Formula  Space group  Case  Theory  Volume [Å³ per atom]  experiment
hafnium tungsten nitride (HfWN₂)  P6̄m2, #187  -  optB88-vdW  10.9  -
yttrium aluminum gallium nitride (YAlGaN₃)  P3m1, #156  -  PET-OMAD-S (machine-learned potential)  10.6  -
Pd3Au5  I4/mmm  -  PBE  16.9  -
AuGaTe2  P3m1  +2% biaxial strain in the (0001) plane  PET-MAD-S 1.6 (machine-learned potential)  31.7  -
ZrWS4  Pc  -  PET-MAD-S 1.6 (machine-learned potential)  19.1  -
TaWS4  P-6m2  -0.8% uniaxial strain along [11-20]  optB88-vdW  18.8  -
barium nickel lead silicide (BaNi₂PbSi)  I4mm, #107  -  PBE  22.6  -
1T-palladium ditelluride  -  -1% [11̄00] uniaxial strain  MACE-MPA-0 (machine-learned potential)  25.3  unstrained PdTe2 (P-3m1): volume 23.90 Å³/atom (113 K, diffraction)
lanthanum yttrium titanium oxide (LaYTi₂O₆)  Fm3̄m, #225  -  PBEsol  11.6  -
potassium silver gallium chloride (K₂AgGaCl₆)  Fm3̄m, #225  -  PBEsol  24.9  -
Ru₅NiGe₃Si₃  Imm2, #44  -  PBEsol  12.8  -
Ta2SeS  P-6m2  -  PBEsol  16.1  -
aluminum antimonate  P3₁21, #152  P = 6 GPa  PBE  13.3  -
aluminum vanadium nitride (Al₃V₃N₈)  Pm, #6  -  SevenNet-l3i5 (machine-learned potential)  12.4  -
palladium platinum cobalt oxide (PdPtCo₂O₄)  P2/m, #10  +1.5% isotropic strain within the (010) plane  PBE  10.7  -
rocksalt tin monophosphide  Fm3̄m, #225  +3% [001] uniaxial strain  PBEsol  21.4  -
Ba2ZrS4  I4/mmm  -  PET-OMat-S (machine-learned potential)  28.3  -
Hf-Ti compound HfTi₃  Imm2, #44  -  PBEsol  18.0  -
cubic rubidium niobate  -  -  r2SCAN+rVV10  13.1  RbNbO3 (P-1): volume 17.24 Å³/atom (diffraction)
face-centered cubic ruthenium  -  -  LAK  14.1  Ru (P63/mmc): volume 13.55 Å³/atom (diffraction)
MnFeBi  P-62m  -  PET-OMat-S (machine-learned potential)  17.9  -
HfZr3Cu2  P2/m  -  PBE  19.3  -
TlInAsBr  Fmmm, #69  +1.5% isotropic strain within the (001) plane  PBE  31.8  -
Cu3TaAs2I2  Cmm2  -  PBE  26.3  -
tantalum vanadium oxide (TaV₃O₈)  Amm2, #38  -1% [010] uniaxial strain  PBEsol  12.0  -
Co-Pt compound CoPt  Pm3̄m, #221  -  MACE-MPA-0 (machine-learned potential)  13.7  CoPt (P4/mmm): volume 13.34 Å³/atom (diffraction)
Ta-Nb-Ga compound Ta₃Nb₃Ga₂  Pmm2, #25  -2% [100] uniaxial strain  PBEsol  16.7  -
B₂NP  P6̄m2, #187  -  r2SCAN+rVV10  12.3  -
Ir-Cu-Al compound IrCu₃Al₈  C222, #21  -  PET-OMAD-S (machine-learned potential)  14.8  -
SnPbSi2Ge4  I-4  -2% biaxial strain in the (001) plane  PBE  25.6  -
HfSe2  P42/nmc  -  LDA  22.4  -
calcium lanthanum silicide (Ca₃LaSi₈)  P4̄m2, #115  -  PBE  21.1  -